| Compound | Symmetry | System | expt. | Theory | Result |
|---|---|---|---|---|---|
| SrYIr4C4 (strontium yttrium iridium carbide) | F222 | - | - | DFT (PBEsol) | lattice constant a 6.399 Å; lattice constant b 9.323 Å; lattice constant c 9.436 Å; density 11.72 g/cm³; mean distance to the nearest neighbour 2.165 Å; shortest distance from Ir to its first shell of neighbours 1.976 Å |
| CsTiBr3 (cesium titanium bromide) | P6_3/mmc | uniaxially strained by +1% along [1-100] | unstrained CsTiBr3 (hexagonal, P63/mmc): a = 7.64, c = 6.16 Å | DFT (PBE) | lattice constant a 8.033 Å; lattice constant c 6.012 Å; density 4.184 g/cm³; mean distance to the nearest neighbour 2.914 Å; shortest distance from Cs to its first shell of neighbours 3.840 Å; longest distance from Cs to its first shell of neighbours 4.023 Å |
| hcp Zn | P6_3/mmc | uniaxially strained by +1% along [0001] | unstrained Zn (P63/mmc): a = 2.665, c = 4.947 Å (293 K); unstrained Zn (hexagonal, P63/mmc): density = 7.1 g/cm³ | DFT (PBE) | lattice constant a 2.631 Å; lattice constant c 5.168 Å; density 7.006 g/cm³; mean distance to the nearest neighbour 2.631 Å; shortest distance from Zn to its first shell of neighbours 2.631 Å; longest distance from Zn to its first shell of neighbours 2.998 Å |
| PbTaTe3 | P63/mmc | at 2 GPa | - | DFT (PBEsol) | lattice constant a 7.530 Å; lattice constant c 5.680 Å; density 9.180 g/cm³; mean distance to the nearest neighbour 2.910 Å; shortest distance from Te to its first shell of neighbours 2.774 Å; longest distance from Te to its first shell of neighbours 2.774 Å |
| GaInSTe | Pm | - | - | DFT (PBE) | lattice constant a 6.112 Å; lattice constant b 4.093 Å; lattice constant c 9.932 Å; density 4.602 g/cm³; mean distance to the nearest neighbour 2.552 Å; β of the conventional cell 91.34 ° |
| TiGe2O6 | C2 | - | - | DFT (PBEsol) | lattice constant a 9.522 Å; lattice constant b 4.983 Å; lattice constant c 5.779 Å; density 3.503 g/cm³; mean distance to the nearest neighbour 1.754 Å; β of the conventional cell 91.48 ° |
| IMoP | P-6m2 | under 6 GPa | - | PBE+D3(BJ) | lattice constant a 3.272 Å; lattice constant c 11.97 Å; density 7.594 g/cm³; mean distance to the nearest neighbour 2.586 Å; shortest distance from Mo to its first shell of neighbours 2.415 Å; longest distance from Mo to its first shell of neighbours 2.758 Å |
| NbMo intermetallic | Cmm2 | ε_biax = -1.5% in the (001) plane | - | DFT (r2SCAN) | lattice constant a 3.166 Å; lattice constant b 4.514 Å; lattice constant c 13.83 Å; density 9.520 g/cm³; mean distance to the nearest neighbour 2.736 Å; shortest distance from Mo to its first shell of neighbours 2.694 Å |
| HORb | P2_1/m | - | density = 3.203 g/cm³ (284 K) | DFT (PBE) | lattice constant a 4.223 Å; lattice constant b 4.239 Å; lattice constant c 6.357 Å; density 3.088 g/cm³; mean distance to the nearest neighbour 1.581 Å; β of the conventional cell 104.5 ° |
| Cs3Rb3O2Br2 | Fmmm | +3% biaxial strain in the (001) plane | - | DFT (PBE) | lattice constant a 11.50 Å; lattice constant b 11.83 Å; lattice constant c 11.65 Å; density 3.550 g/cm³; mean distance to the nearest neighbour 3.143 Å; shortest distance from Br to its first shell of neighbours 4.092 Å |
| MgNi4S6 (magnesium nickel sulfide) | R-3 | uniaxially strained by -1% along [0001] | - | DFT (r2SCAN) | lattice constant a 5.891 Å; lattice constant c 16.03 Å; density 4.668 g/cm³; mean distance to the nearest neighbour 2.312 Å; shortest distance from S to its first shell of neighbours 2.291 Å; longest distance from S to its first shell of neighbours 2.475 Å |
| Ge2Pb5Si5 | P3m1 | - | - | DFT (LDA) | lattice constant a 3.820 Å; lattice constant c 24.74 Å; density 7.017 g/cm³; mean distance to the nearest neighbour 2.584 Å; shortest distance from Pb to its first shell of neighbours 2.626 Å; longest distance from Pb to its first shell of neighbours 3.280 Å |
| Mo2S3Te | P3m1 | - | - | rVV10 | lattice constant a 3.306 Å; lattice constant c 12.86 Å; density 5.670 g/cm³; mean distance to the nearest neighbour 2.498 Å |
| La4Y2O9 | C2/m | -0.8% biaxial strain in the (001) plane | - | DFT (PBE) | lattice constant a 13.79 Å; lattice constant b 3.834 Å; lattice constant c 9.125 Å; density 6.194 g/cm³; mean distance to the nearest neighbour 2.331 Å; shortest distance from La to its first shell of neighbours 2.342 Å |
| AuCuSn2 | Pnnm | -2% uniaxial strain along [010] | - | DFT (r2SCAN) | lattice constant a 5.289 Å; lattice constant b 7.143 Å; lattice constant c 4.395 Å; density 9.961 g/cm³; mean distance to the nearest neighbour 2.692 Å; shortest distance from Cu to its first shell of neighbours 2.644 Å |
| Cr4OS3Cl4 | Pmm2 | - | - | rev-vdW-DF2 | lattice constant a 3.343 Å; lattice constant b 4.613 Å; lattice constant c 14.77 Å; density 3.368 g/cm³; mean distance to the nearest neighbour 2.295 Å |
| Al4PAs3 | Fmm2 | - | - | DFT (PBE) | lattice constant a 8.031 Å; lattice constant b 8.036 Å; lattice constant c 11.35 Å; density 3.299 g/cm³; mean distance to the nearest neighbour 2.431 Å |
| CuAu-I-type GaAs0.5Sb0.5 | - | - | - | DFT (PBEsol) | lattice constant a 4.178 Å; lattice constant c 5.901 Å; density 5.420 g/cm³; mean distance to the nearest neighbour 2.531 Å |
| PdNi5 intermetallic | R32 | nonmagnetic calculation | - | DFT (PBE) | lattice constant a 4.399 Å; lattice constant c 12.55 Å; density 9.472 g/cm³; mean distance to the nearest neighbour 2.514 Å |
| hexagonal In2S4Zn | P6_3mc | uniaxially strained by -3% along [1-100] | unstrained In2S4Zn ((III)a layered polytype, R3m): density = 4.42 g/cm³; unstrained In2S4Zn (P63mc): a = 3.85, c = 24.68 Å (diffraction) | PBE+D3(BJ) | lattice constant a 3.809 Å; lattice constant c 24.50 Å; density 4.473 g/cm³; mean distance to the nearest neighbour 2.434 Å; shortest distance from S to its first shell of neighbours 2.283 Å; longest distance from S to its first shell of neighbours 2.724 Å |
| NbSnS4 (niobium tin sulfide) | P2/m | uniaxially strained by -0.75% along [010] | - | PBE+D3(BJ) | lattice constant a 5.594 Å; lattice constant b 3.471 Å; lattice constant c 6.456 Å; density 4.502 g/cm³; mean distance to the nearest neighbour 2.491 Å; shortest distance from S to its first shell of neighbours 2.470 Å |
| BaMgTe2O7 | Ama2 | -1.5% uniaxial strain along [100] | BaMgTe2O7 (Ama2): a = 5.558, b = 15.215, c = 7.307 Å (296 K, diffraction, on the paper's own axes) | DFT (r2SCAN) | lattice constant a 5.489 Å; lattice constant b 15.37 Å; lattice constant c 7.327 Å; density 5.681 g/cm³; mean distance to the nearest neighbour 1.985 Å; shortest distance from O to its first shell of neighbours 1.848 Å |
| GeSiO4 | Cc | - | - | DFT (r2SCAN) | lattice constant a 9.079 Å; lattice constant b 4.842 Å; lattice constant c 8.793 Å; density 3.107 g/cm³; mean distance to the nearest neighbour 1.632 Å; β of the conventional cell 114.4 ° |
| BeS3SeZn3 | R3m | - | - | DFT (PBEsol) | lattice constant a 3.751 Å; lattice constant c 36.92 Å; density 4.212 g/cm³; mean distance to the nearest neighbour 2.250 Å |